DFT results

the Bethe-Salpeter equation (on r2SCAN's bands) run on dysprosium aluminate perovskite finished: binding energy of the lowest singlet exciton by the Bethe-Salpeter equation = 0.667 eV, height of the lowest singlet exciton above the lowest triplet = 63.8 meV, best-polarised oscillator strength of the first bright exciton = 1.4 per nm³, total oscillator strength of the first bright exciton = 0.48 per nm³, separation of the lowest singlet from the first that isn't dark = 0.000 meV, height of the first bright exciton above the lowest singlet = 94 meV
hybrid DFT (HSE06) run on BeZnS₂ in I4̄2d finished: magnetic moment = 0.00 μB per atom
DFT (r2SCAN) run on Ti4BN2 in Cmcm finished: formation energy = -1.41 eV per atom
Boltzmann equation in r2SCAN run on huntite-type cerium scandium borate (remark: without scattering by spins) finished: ratio of the best direction's lattice thermal conductivity to the worst's at 300 K by the Boltzmann equation in r2SCAN = 1.05, lattice thermal conductivity in its worst direction at 300 K by the Boltzmann equation in r2SCAN = 2.35 W/(m K), mean lattice thermal conductivity at 300 K by the Boltzmann equation in r2SCAN = 2.39 W/(m K)
Boltzmann equation in r2SCAN run on ordered Mg₀.₇₅Zn₀.₂₅S in Pmn2₁, temperature: 300 finished: mean lattice thermal conductivity in r2SCAN at 300 K = 13.9 W/(m K), lattice thermal conductivity in its worst direction at 300 K by the Boltzmann equation in r2SCAN = 12.83 W/(m K), ratio of the best direction's lattice thermal conductivity to the worst's at 300 K by the Boltzmann equation in r2SCAN = 1.13, mean width of the phonons, as a share of their frequency, at 300 K by the Boltzmann equation in r2SCAN = 0.80 %, share of the lattice thermal conductivity that is tunnelling between modes at 300 K by the Boltzmann equation in r2SCAN = 1.40 %
r2SCAN+U run on KNdMnWO6 in P21 finished: density = 6.66 g/cm³, energy above competing phases = -20 meV/atom
r2SCAN+U with the gap of HSE06, with independent particles run on α-MnMoO4-type chromium vanadate in C2/m finished: film's extinction coefficient k at 248 nm = 0.82, film's refractive index n at 248 nm = 2.76
DFT (r2SCAN) run on magnesium sesquicarbide in C2/m finished: lattice thermal conductivity along a at 300 K by the Boltzmann equation in r2SCAN = 15.38 W/(m K), lattice thermal conductivity along b at 300 K by the Boltzmann equation in r2SCAN = 12.82 W/(m K), lattice thermal conductivity along c at 300 K by the Boltzmann equation in r2SCAN = 13.51 W/(m K), free path beyond which half of the heat is carried at 300 K by the Boltzmann equation in r2SCAN = 21.1 nm, mean lattice thermal conductivity with one isotope of each element at 300 K by the Boltzmann equation in r2SCAN = 14.91 W/(m K), share of the heat-carrying phonons' scattering that is by four-phonon collisions at 300 K by the Boltzmann equation in r2SCAN = 9.0 %
anisotropic Eliashberg theory in r2SCAN run on YMg2In3 in P4/mmm, spin-orbit: if heavy finished: superconducting temperature by anisotropic Eliashberg theory in r2SCAN, with any correction for spin-orbit coupling = 0.2 K
AMSET without the carriers' screening of phonons (r2SCAN's bands fitted to HSE06's, with spin-orbit coupling) run on SnSr₄N₄ in P1̄ finished: mobility of holes at 600 K by AMSET = 1 cm²/(V s), peak power factor with holes at 600 K by AMSET = 2.8 μW/(cm K²), Seebeck coefficient with 10¹⁹ holes per cm³ at 600 K by AMSET = 508 μV/K, peak figure of merit with holes at 600 K for an assumed lattice = 0.16, mobility of holes at 600 K by AMSET along the second-best axis = 1 cm²/(V s), rate at which polar phonons scatter holes in the pure crystal at 600 K = 427.8 per ps
DFT (r2SCAN) run on Ga₂Co₃Mn₃ in R3m finished: shear modulus = 85 GPa, Young's modulus = 213 GPa
DFT (r2SCAN) run on Ta₃SiN in Cmcm finished: formation energy = -0.84 eV per atom
r2SCAN+U run on V₅O₁₂ in P2₁/c finished: shear modulus = 34 GPa, Young's modulus = 83 GPa
DFT (r2SCAN) run on trititanium pentoxide in C2/m finished: formation energy = -3.23 eV per atom; vs observed: formation enthalpy = -2459 kJ/mol (298 K, Kubaschewski thermochemical tables)
hybrid DFT (HSE06) run on ZrGeO4 in I41/a finished: computed band gap = 5.83 eV
r2SCAN+rVV10 run on ZnYCsTe₃ in Cmcm finished: shear modulus = 15 GPa, Young's modulus = 36 GPa
DFT (r2SCAN) run on Sr4AuZn3 in P4/mmm finished: magnetic moment = 0.00 μB per atom
DFT (r2SCAN) run on Ag₄SbSe₅ in I4/m, (001) face finished: work function = 4.84 eV
DFT (r2SCAN) run on Al₈Mn₄Sc in I4/mmm finished: density = 4.10 g/cm³, energy above competing phases = 17 meV/atom, cohesive energy = 3.86 eV/atom, states at Fermi level = 0.27 per eV per atom
DFT (r2SCAN) run on ZrSc₄N₅ in I4/m finished: volume = 11.5 Å³ per atom
DFT (r2SCAN) run on Ho2HgPb3 in Cmmm finished: formation energy = -0.49 eV per atom
r2SCAN, for the best-conducting or the mean polarisation run on Sc9Al3N2 in P-3m1 (remark: above a zero of ε1 at 0.82 eV that is too damped to count) finished: energy of the lowest plasmon for the best-conducting or the mean polarisation = 13.64 eV
r2SCAN+rVV10 run on ordered HgSe₀.₇₅S₀.₂₅ in P4̄m2 finished: transmittance of daylight through a film 10 nm thick = 47 %, plasmonic quality −ε1/ε2 at 633 nm = 0.00, reflectance at 633 nm = 30 %, contrast of the reflectance between polarisations at 633 nm = 0 points, redness a* less yellowness b* = -4.9
DFT (r2SCAN) run on AlAgCs₂Cl₆ in Fm3̄m finished: formation energy = -1.81 eV per atom